DFT results

Within DFT (PBEsol), NaN3 in R-3m is found to have a CBM effective mass of 1.48 mₑ.

CsCl-type LaCd was studied in DFT-LDA, where its volume per atom equals 27.8 Å³/atom. Experimentally, it has a volume of 29.89 Å³/atom (diffraction).

TaNbMo2 in Fm-3m was studied in PET-OMat-S (machine-learned potential), where its volume per atom equals 16.9 Å³/atom.

Within DFT (PBEsol), LaCu2 in P6/mmm (P = 7.5 GPa) is found to have an electronic DOS in a window of about ±0.2 eV centered on the Fermi energy of 0.607 states/eV per atom, a mean carrier speed at the Fermi energy of 5.269 10⁵ m/s, a polarization-averaged intraband plasma energy of 5.406 eV, an intraband plasma energy for polarisation parallel to the basal plane of 5.748 eV, a Drude ħω_p (c-axis component) of 4.649 eV and a ρ0λ averaged over transport directions of 10.44 10⁻¹⁶ Ω m².

Within DFT (PBEsol), Sr2NBr in R-3m is found to have a volume per atom of 23.9 Å³/atom. When it is measured, the volume is 24.37 Å³/atom (diffraction).

Ni3In2S2 shandite was studied in r2SCAN meta-GGA, where its ρ(300 K) equals 25.0 μΩ-cm.

Within PET-MAD-S 1.6 (machine-learned potential), Al4AsSb3 in P-4m2 is found to have a compression modulus of 54 GPa.

TaVC2 in P-6m2 was studied in SevenNet-l3i5 (machine-learned potential), where its compression modulus equals 222 GPa.

WMo3 in P2/m was studied in DFT (PBEsol), where its lowest zone-center optical phonon frequency (negative if imaginary) equals 141.4 cm⁻¹, its EPC constant λ equals 0.380 and its mean free path of electrons at 300 K equals 13.53 nm.

Within PET-MAD-S 1.6 (machine-learned potential), MgZn3Se4 in I-42m is found to have a volume per atom of 23.6 Å³/atom.

ScGaN2 in R-3m (P = 16 GPa) was studied in DFT (PBEsol), where its volume per atom equals 9.7 Å³/atom.

TiTaWAl5 in P4/mmm was studied in LDA+SOC, where its electronic DOS in a window of about ±0.2 eV centered on the Fermi energy equals 0.559 states/eV per atom.

zinc-blende ZnS in F-43m (P = 3 GPa) was studied in Stillinger-Weber (force field), where its volume per atom equals 19.2 Å³/atom. In experiments on ZnS (F-43m) at ambient pressure, the volume is 20.51 Å³/atom (diffraction).

zinc-blende InP in F-43m was studied in DFT (PBEsol) (remark: without LO-TO splitting), where its highest-frequency Γ mode without LO–TO splitting equals 296 cm⁻¹. In the lab, InP (F-43m) shows a highest zone-centre phonon of 305 cm⁻¹ (zinc blende, single crystal, 300 K, Raman scattering).

Within DFT (PBEsol), B3 MgTe is found to have a maximum phonon frequency at Γ (simulation cell) of 280.7 cm⁻¹, an isotropic Poisson ratio (VRH) of 0.356, a longitudinal acoustic velocity (polycrystalline average) of 3.714 km s⁻¹, an aggregate shear-wave velocity VS of 1.758 km s⁻¹ and a Debye temperature from elastic constants of 182.9 K.

HfTa2C3 in I4/mmm was studied in PET-OMAD-S (machine-learned potential), where its stiffness matrix element C44 equals 119.9 GPa, its isotropic Poisson ratio (VRH) equals 0.257, its longitudinal acoustic velocity (polycrystalline average) equals 5.943 km s⁻¹, its aggregate shear-wave velocity VS equals 3.400 km s⁻¹ and its Debye temperature from elastic constants equals 501.1 K.

K2NaScF6 in Fm-3m (using the K2NaAlF6 cell parameters) was studied in DFT (PBEsol), where its average nearest-neighbour interatomic distance equals 2.161 angstrom and its average of the 6 shortest interatomic distances from the Sc site equals 1.968 angstrom.

Within DFT (PBE), rock-salt RbF (remark: without LO-TO splitting) is found to have a highest-frequency Γ mode without LO–TO splitting of 135 cm⁻¹. When it is measured, the highest zone-centre phonon is 156 cm⁻¹ (far-infrared reflection).

B1 SrS (P = 6 GPa) was studied in DFT (PBEsol), where its isotropic Poisson ratio (VRH) equals 0.277, its longitudinal acoustic velocity (polycrystalline average) equals 5.684 km s⁻¹, its aggregate shear-wave velocity VS equals 3.155 km s⁻¹ and its Debye temperature from elastic constants equals 361.6 K.

Within DFT-LDA, ScInGaN3 in P3m1 is found to have a volume per atom of 10.7 Å³/atom.

GaAl2P3 in P3m1 was studied in PET-OMAD-S (machine-learned potential), where its volume per atom equals 20.3 Å³/atom.

Within DFT-LDA, c-BAs is found to have a CBM effective mass of 0.29 mₑ.

cubic SrF2 in Fm-3m was studied in DFT (PBEsol), where its lowest zone-center optical phonon frequency (negative if imaginary) equals 216.6 cm⁻¹, its average lattice thermal conductivity at 300 K equals 8.737 W/(m·K) and its average κL at 300 K (isotopically pure) equals 8.750 W/(m·K). In the lab, it shows a thermal conductivity of 0.1 W/(cm K).

PtAl3 in P-6m2 was studied in DFT (PBEsol) (remark: without LO-TO splitting), where its highest-frequency Γ mode without LO–TO splitting equals 345 cm⁻¹.

C in Fd-3m was studied in HSE06@PBE, where its calculated bandgap equals 5.28 eV. As measured, it has a band gap of 5.4 eV (diamond, 300 K).

TiTaRu2 in P4/mmm was studied in SevenNet-l3i5 (machine-learned potential), where its lowest zone-center optical phonon frequency (negative if imaginary) equals -91.41 cm⁻¹.

stishovite (SiO2) was studied in PBE0@PBE, where its calculated min. direct gap equals 8.258 eV. When it is measured, the optical gap is 8.75 eV (single crystal, 290 K, optical absorption threshold).

B3 BeSe (P = 20 GPa) was studied in GFN1-xTB (tight binding), where its volume per atom equals 14.5 Å³/atom.

Within DFT (PBEsol), TaMo2 in P-3m1 is found to have a formation enthalpy of -0.11 eV/atom.

NbRu2Ti in Fm-3m was studied in WC (remark: doubtful), where its electronic DOS in a window of about ±0.2 eV centered on the Fermi energy equals 0.956 states/eV per atom.

Zr2VB6 in R-3m was studied in DFT (PBE), where its volume per atom equals 9.6 Å³/atom.

ZB GaAs (P = 2 GPa) was studied in GW (G0W0@PBE), where its calculated bandgap equals 1.23 eV. Experiment gives GaAs (zincblende, F-43m) at ambient pressure a band gap of 1.42 eV (300 K, spectroscopic ellipsometry).